DFT results

We ran LDA on a two-dimensional (2D) nanosheet of WS2 (tungsten disulphide) [P63/mmc, no. 194] (1-layer-thick film) and found that its valence band maximum below the vacuum level is 5.95 eV. Experimentally, WS2 (R3m) has an ionisation energy of 5.74 eV (film, 1 layer).

When the (11-20) face of Sr2N (strontium subnitride) [R-3m, no. 166] (7.6-Å-thick slab) is calculated with PBE, the valence band maximum below the vacuum level is 1.93 eV.